Calculations on Ti₂IrPtSi₄ [#6] ((100) biaxial strain, ε = +1.5%) with SCAN yield a volume of 14 Å³/atom.
Calculations on ScBiFe₂O₆ [#146] with DFT (PBE) (remark: not the ground state) yield a volume of 12 Å³/atom.
Calculations on WMoGe₂Si₂ [#8] ((001) biaxial strain, ε = -2%) with DFT (PBEsol) yield a volume of 14 Å³/atom.
Experimentally, unstrained GaAs (F-43m) has a volume of 22.59 Å³/atom (diffraction). With DFT-LDA, we obtain for zinc-blende GaAs [#216] (+1.6% strain applied along the [110] axis) a volume of 22 Å³/atom.
In experiments on CuInSe2 (I-42d) at ambient pressure, the volume is 24.29 Å³/atom (diffraction). Calculations on α-CuInSe₂ (2 GPa) with DFT (PBE) yield a volume of 25 Å³/atom.
With r2SCAN meta-GGA, we obtain for Zr₃Pt [#194] a volume of 20 Å³/atom.
Calculations on GaAl₃As₄ [#6] with DFT (PBE) yield a volume of 24 Å³/atom.
With PET-OMat-S (machine-learned potential), we obtain for Ba₂FeSnO₆ [#65] (remark: doubtful) a volume of 14 Å³/atom.
As measured, NaH (Fm-3m) has a volume of 14.53 Å³/atom (diffraction). Calculations on NaH [#225] with PBE+D3(BJ) yield a volume of 13 Å³/atom.
With SevenNet-l3i5 (machine-learned potential), we obtain for IrAuCd₄Al₂ [#160] a volume of 20 Å³/atom.
With DFT (PBEsol), we obtain for Fe5Ni3 [C2] (-4.5% uniaxial strain along [010]) a volume of 11 Å³/atom.
With PET-MAD-S 1.6 (machine-learned potential), we obtain for Tl2BiSbTe4 [C2/m] a volume of 35 Å³/atom.
Experiment gives HfO2 (P21/c) a volume of 11.53 Å³/atom (diffraction). With SevenNet-l3i5 (machine-learned potential), we obtain for monoclinic HfO₂ [#14] a volume of 12 Å³/atom.
Calculations on MgZn2O3 [Cm] with MACE-MPA-0 (machine-learned potential) yield a volume of 12 Å³/atom.
Calculations on Ti₂CN [#156] (+2.4% strain applied along the [0001] axis) with DFT (PBE) yield a volume of 10 Å³/atom.
With GFN1-xTB (tight binding), we obtain for Sn₅Ge₄Si [#8] (+1% strain applied along the [010] axis) a volume of 28 Å³/atom.